DFT results

PSF3 (space group Pmn21), at 0.5 GPa by HSE06+D3 -> lowest Γ-point phonon frequency excluding acoustic modes (imaginary reported as negative) 44.41 cm⁻¹
beta-V$_2$O$_5$ (space group P2$_1$/m), -2.4% biaxial strain in the (001) plane by HSE06+D3(BJ) -> calculated minimum direct energy gap 3.327 eV, elastic strain energy 11.21 meV per atom, average in-plane stress (tensile positive) -6.742 GPa; vs lab value: unstrained V2O5 (Pmmn): smallest direct gap 2.3 eV (powder, diffuse reflectance)
trigonal Mn$_3$HgSe$_2$Te$_2$ (space group P3m1) by HSE12 (remark: not the ground state) -> mean atomic volume 30 Å3/atom
tetragonal HfLu$_2$Au (space group P4/mmm) by r2SCAN (remark: without LO-TO splitting) -> highest optical phonon frequency at Γ 110 cm⁻¹